Computed values

Mo<sub>3</sub>Ru<sub>3</sub>AgAl intermetallic in Pmm2 (+3% [010]/[001] shear strain) was studied in AM05, where its computed energy band gap equals 0.00 eV.

molybdenum tungsten silicide (Mo<sub>3</sub>W<sub>3</sub>Si<sub>2</sub>) in R32 (+1% (0001) biaxial strain) was studied in vdW-DF3-opt2, where its computed energy band gap equals 0.00 eV.

Within GGA-PBEsol, thallium copper indium chloride (TlCu<sub>2</sub>InCl<sub>6</sub>) in R-3 is found to have a conduction-band effective mass of 0.39 m0.

InGa5Al2As8 in C2 (at 4.5 GPa) was studied in GLLB-SC, where its m<sub>h</sub>* (harmonic average over directions) equals 0.182 m0.

Within HSE, VCrPt<sub>6</sub> intermetallic in P4/mmm (-0.75% (001) biaxial strain) is found to have an atomic volume of 14.7 Å^3/atom.

barium bismuth oxide (Ba<sub>2</sub>Bi<sub>2</sub>O<sub>5</sub>) in P2<sub>1</sub>/c (at p = 4.5 GPa) was studied in r2SCANh, where its computed smallest valence-to-conduction band gap at the same k-point equals 2.901 eV.

iron boride (Fe<sub>3</sub>B) in I-42m (-3.6% (100) biaxial strain) was studied in PBEsol+DMFT, where its computed energy band gap equals 0.00 eV.

silver neptunium oxide (Ag<sub>4</sub>NpO<sub>5</sub>) in I4/m was studied in SevenNet-0 (machine-learned potential), where its formation energy per atom equals -1.16 eV per atom.

Within GGA-PBEsol, Fe3NiSi4 in R3 is found to have a length of lattice vector a of 6.228 angstrom, a c-axis lattice parameter of 7.713 angstrom, a density of 6.510 g/cc, a mean nearest-neighbour distance of 2.279 angstrom, a distance from iron to the closest atom in its first coordination shell of 2.266 angstrom and a largest Fe–ligand distance in the first coordination shell of 2.739 angstrom.

Within MACE-MPA-0 (machine-learned potential), ScInTeS<sub>5</sub> in P1 is found to have an atomic volume of 30.2 Å^3/atom.

Within r2SCAN+D3(BJ), C<sub>7</sub>H<sub>3</sub>F<sub>2</sub>Bi in P2<sub>1</sub>/m is found to have an atomic volume of 13.3 Å^3/atom.

Within rVV10, C4H6N2O4 in P-1 (at 3 GPa) (remark: doubtful) is found to have a m<sub>h</sub>* (harmonic average over directions) of 3.017 m0.

Li<sub>2</sub>GeCl<sub>4</sub> in I4/mmm was studied in BEEF-vdW (remark: without LO-TO splitting), where its highest optical phonon frequency at Γ equals 435 1/cm.

Within WC, cesium lithium scandium chloride (Cs<sub>2</sub>LiScCl<sub>6</sub>) in Fm-3m (remark: doubtful) is found to have a conduction-band effective mass of 2.54 m0.

HgSc2Zr in P4/mmm was studied in SevenNet-l3i5 (machine-learned potential), where its bulk modulus equals 55 GPa.

Hf<sub>2</sub>CN in C2/m (at p = 4.5 GPa) was studied in r²SCAN, where its largest C–ligand distance in the first coordination shell equals 2.284 angstrom and its relative volume change equals -1.597 %.

Within rev-vdW-DF2, HfZr<sub>2</sub>S<sub>3</sub>Te<sub>3</sub> in Cm (at p = 1.5 GPa) is found to have an atomic volume of 25.2 Å^3/atom.

Hf<sub>4</sub>ZrTiS<sub>2</sub>Se<sub>10</sub> in P1 (+1% (001) biaxial strain) was studied in HSE06+D3(BJ), where its computed energy band gap equals 0.99 eV.

Within LDA+U, lead manganese tungstate in C2/m, no. 12 (spiral magnetic structure, 120° turn angle) is found to have a magnetic moment of 0.00 μB/atom.

Within DSH, SiCl2F3I in Cmce (at 0.5 GPa) is found to have a computed smallest valence-to-conduction band gap at the same k-point of 5.589 eV.

When NbPt3 (P21/m) at ambient pressure is measured, the volume is 15.35 Å³/atom (diffraction). Within GGA-PBEsol, β-NbPt<sub>3</sub> (at p = 5 GPa) is found to have an atomic volume of 15.1 Å^3/atom.

AgAl<sub>3</sub>P<sub>2</sub>Se<sub>2</sub> in P-4m2 was studied in GGA-PBEsol (remark: doubtful), where its m<sub>h</sub>* (harmonic average over directions) equals 0.468 m0.

Within N12, MoMnNi<sub>6</sub> intermetallic in P-6m2 is found to have a near-Fermi-level density of states (DOS, window half-width ≈ 0.2 eV) of 0.952 states/eV per atom, a spin polarisation in the vicinity of the Fermi level of 15.17 % and a highest spin magnetic moment among all atomic sites of 3.294 μB.

Within mTASK, C<sub>5</sub>FeO<sub>5</sub> in C2/c (at p = 2 GPa) (remark: doubtful) is found to have a m<sub>h</sub>* (harmonic average over directions) of 7.822 m0.